First-principles data

crystal & space group & case & method & remark & result & experimental value \\
\hline
CaNi2Sb2 & P4/nmm & - & r2SCAN+rVV10 & - & electronic DOS in a window of about ±0.2 eV centered on the Fermi energy 0.530 states/eV per atom & - \\
hcp Co & P6$_{3}$/mmc & -2.4% uniaxial strain parallel to [1$\bar{1}$00] & PBEsol+SOC & - & electronic DOS in a window of about ±0.2 eV centered on the Fermi energy 0.863 states/eV per atom; maximum site-projected spin moment 1.552 Bohr magnetons; maximum absolute local orbital moment 0.066 Bohr magnetons & unstrained Co (P63/mmc): ordered moment = 1.71 μB (powder, for Co) \\
Hf2Ti2Cu3 & P3m1 & - & r2SCAN+SOC & - & electronic DOS in a window of about ±0.2 eV centered on the Fermi energy 1.173 states/eV per atom & - \\
trigonal CV$_{2}$ & P$\bar{3}$m1 & uniaxially strained by +2.4% along [0001], zero transverse strain & HISS & - & electronic DOS in a window of about ±0.2 eV centered on the Fermi energy 0.328 states/eV per atom; average Fermi velocity 2.877 10⁵ m/s; elastic strain energy 10.49 meV per atom; σ (uniaxial, tension positive) 12.74 GPa & - \\
hexagonal Ti$_{5}$AlC$_{2}$ & P$\bar{6}$m2 & - & MVS & - & electronic DOS in a window of about ±0.2 eV centered on the Fermi energy 0.398 states/eV per atom & - \\
monoclinic Mo$_{2}$S$_{3}$ & P2$_{1}$/m & (001) biaxial strain, ε = +0.75% & AM05 & doubtful: the average over energy may be far from the value at the Fermi level itself, and can even change the other way & electronic DOS in a window of about ±0.2 eV centered on the Fermi energy 0.446 states/eV per atom & - \\
tetragonal Hf$_{5}$TaAg$_{2}$ & P$\bar{4}$m2 & -2.4% uniaxial strain parallel to [001] & HSE06 hybrid DFT & - & electronic DOS in a window of about ±0.2 eV centered on the Fermi energy 0.715 states/eV per atom; elastic strain energy 8.498 meV per atom; σ (uniaxial, tension positive) -5.767 GPa & - \\
rhombohedral Sc$_{2}$NiAlO$_{6}$ & R3 & - & mBEEF & - & electronic DOS in a window of about ±0.2 eV centered on the Fermi energy 0.407 states/eV per atom; spin polarization near the Fermi level 100 %; maximum site-projected spin moment 0.995 Bohr magnetons & - \\
CuAu-type NiPt & - & - & WC & - & electronic DOS in a window of about ±0.2 eV centered on the Fermi energy 1.597 states/eV per atom; average Fermi velocity 3.060 10⁵ m/s; spin polarization near the Fermi level -34.24 %; maximum site-projected spin moment 0.629 Bohr magnetons & Ni0.5Pt0.5 (alloy, Fm-3m): ordered moment = 0.28 μB (for Ni, magnetic diffuse neutron scattering) \\
tetragonal Ti$_{3}$Mo$_{2}$Al & P4/mmm & - & HSE06 hybrid DFT & - & electronic DOS in a window of about ±0.2 eV centered on the Fermi energy 0.676 states/eV per atom & - \\
Ca4Ni4Pb & C2/m & - & HISS & - & electronic DOS in a window of about ±0.2 eV centered on the Fermi energy 0.372 states/eV per atom & - \\
half-Heusler NiMnSb & - & (001) biaxial strain, ε = +0.75% & DFT-LDA & - & electronic DOS in a window of about ±0.2 eV centered on the Fermi energy 0.256 states/eV per atom; average Fermi velocity 7.794 10⁵ m/s; spin polarization near the Fermi level 85.89 %; maximum site-projected spin moment 3.704 Bohr magnetons; elastic strain energy 1.071 meV per atom; mean biaxial stress (tension positive) 1.465 GPa & unstrained NiMnSb (half-Heusler, F-43m): ordered moment = 3.85 μB (for Mn, spin moment only, XMCD sum rules) \\
rhombohedral VSe$_{2}$ & R3m & in the unit cell of TaSe$_{2}$ & DFT-LDA & - & electronic DOS in a window of about ±0.2 eV centered on the Fermi energy 0.602 states/eV per atom; spin polarization near the Fermi level -19.90 %; maximum site-projected spin moment 0.970 Bohr magnetons & - \\
trigonal Mo$_{4}$Co$_{3}$Cu$_{3}$ & P3m1 & - & DFT (PBEsol) & - & electronic DOS in a window of about ±0.2 eV centered on the Fermi energy 1.042 states/eV per atom; spin polarization near the Fermi level -15.08 %; maximum site-projected spin moment 1.570 Bohr magnetons & - \\
RuCuAl3 & I4mm & +4.5% shear strain between [110] and [001] & r2SCAN meta-GGA & - & electronic DOS in a window of about ±0.2 eV centered on the Fermi energy 0.231 states/eV per atom; elastic strain energy 9.817 meV per atom; stress in shear 5.181 GPa & - \\
tetragonal MnCo$_{2}$Ni & I$\bar{4}$m2 & - & DFT-LDA & - & electronic DOS in a window of about ±0.2 eV centered on the Fermi energy 1.498 states/eV per atom; average Fermi velocity 1.891 10⁵ m/s; spin polarization near the Fermi level 16.42 %; Hill shear modulus 148.0 GPa; isotropic Young's modulus in the Voigt–Reuss–Hill (VRH) scheme 374.7 GPa; single-crystal elastic constant C11 383.6 GPa & - \\
MgCo4Ga3 & R-3m & - & r2SCAN meta-GGA & - & electronic DOS in a window of about ±0.2 eV centered on the Fermi energy 0.292 states/eV per atom & - \\
hexagonal Ti$_{2}$Sn & P6$_{3}$/mmc & - & vdW-DF-cx & doubtful: the average over energy may be far from the value at the Fermi level itself, and can even change the other way & electronic DOS in a window of about ±0.2 eV centered on the Fermi energy 0.632 states/eV per atom & - \\
orthorhombic Mn$_{2}$Li$_{3}$Au$_{3}$ & Pmmm & - & DFT-LDA & not the ground state & electronic DOS in a window of about ±0.2 eV centered on the Fermi energy 0.596 states/eV per atom; spin polarization near the Fermi level -52.09 %; maximum site-projected spin moment 3.604 Bohr magnetons & - \\
tetragonal PdAuIn & I4mm & uniaxially strained by -2.25% along [001], zero transverse strain & DFT-LDA & - & electronic DOS in a window of about ±0.2 eV centered on the Fermi energy 0.351 states/eV per atom; average Fermi velocity 10.59 10⁵ m/s & - \\
tetragonal Zn$_{2}$SnMg$_{2}$Se$_{5}$ & I4mm & - & r2SCAN meta-GGA & - & electronic DOS in a window of about ±0.2 eV centered on the Fermi energy 0.150 states/eV per atom & - \\
hexagonal Pt$_{5}$Cu & P$\bar{6}$2m & - & HSEsol & - & electronic DOS in a window of about ±0.2 eV centered on the Fermi energy 1.172 states/eV per atom & - \\
tetragonal CaAuAs & I4$_{1}$md & - & r2SCAN meta-GGA & - & electronic DOS in a window of about ±0.2 eV centered on the Fermi energy 0.275 states/eV per atom; structural energy difference relative to the P$\bar{6}$m2 form 40.96 meV per atom & - \\
monoclinic Al$_{3}$Te$_{2}$Se$_{2}$ & C2/m & (100) biaxial strain, ε = +1.5% & r2SCAN+rVV10 & - & electronic DOS in a window of about ±0.2 eV centered on the Fermi energy 0.221 states/eV per atom & - \\
orthorhombic Mn$_{4}$Fe$_{2}$GaSn & Pmmm & - & vdW-DF-cx & - & electronic DOS in a window of about ±0.2 eV centered on the Fermi energy 0.904 states/eV per atom; spin polarization near the Fermi level 18.02 %; maximum site-projected spin moment 2.264 Bohr magnetons & - \\
orthorhombic Zr$_{2}$V$_{2}$CN$_{3}$ & Cmmm & - & DFT-LDA & - & electronic DOS in a window of about ±0.2 eV centered on the Fermi energy 0.521 states/eV per atom & - \\
orthorhombic RuNi$_{3}$Cu$_{4}$ & Cmm2 & [010], [100] shear strain component = +3.38% & OFR2 & - & electronic DOS in a window of about ±0.2 eV centered on the Fermi energy 1.098 states/eV per atom; spin polarization near the Fermi level -33.30 %; maximum site-projected spin moment 0.382 Bohr magnetons & - \\
rhombohedral Ge$_{3}$Pb$_{4}$C$_{3}$ & R3m & - & DFT (PBEsol) & - & electronic DOS in a window of about ±0.2 eV centered on the Fermi energy 0.362 states/eV per atom & - \\
Co3Ni & P4/mmm & - & r2SCAN meta-GGA & - & electronic DOS in a window of about ±0.2 eV centered on the Fermi energy 0.778 states/eV per atom; average Fermi velocity 3.711 10⁵ m/s; spin polarization near the Fermi level -65.18 %; maximum site-projected spin moment 1.967 Bohr magnetons; orbital magnetic moment of the most magnetic element 0.079 Bohr magnetons & - \\
MnPt2Al & Cmmm & +3% biaxial strain in the (010) plane, other dimensions held & DFT (PBEsol) & not the ground state & electronic DOS in a window of about ±0.2 eV centered on the Fermi energy 0.428 states/eV per atom; average Fermi velocity 4.881 10⁵ m/s; spin polarization near the Fermi level -3.84 %; maximum site-projected spin moment 3.779 Bohr magnetons; orbital magnetic moment of the most magnetic element 0.039 Bohr magnetons; elastic strain energy 29.97 meV per atom & - \\
rhombohedral LuCuO$_{3}$ & R$\bar{3}$c & - & DFT (PBEsol) & - & electronic DOS in a window of about ±0.2 eV centered on the Fermi energy 0.252 states/eV per atom & - \\
V2ReS6 & Cm & +1.5% uniaxial strain along [010] & r2SCAN-L & - & electronic DOS in a window of about ±0.2 eV centered on the Fermi energy 0.443 states/eV per atom & - \\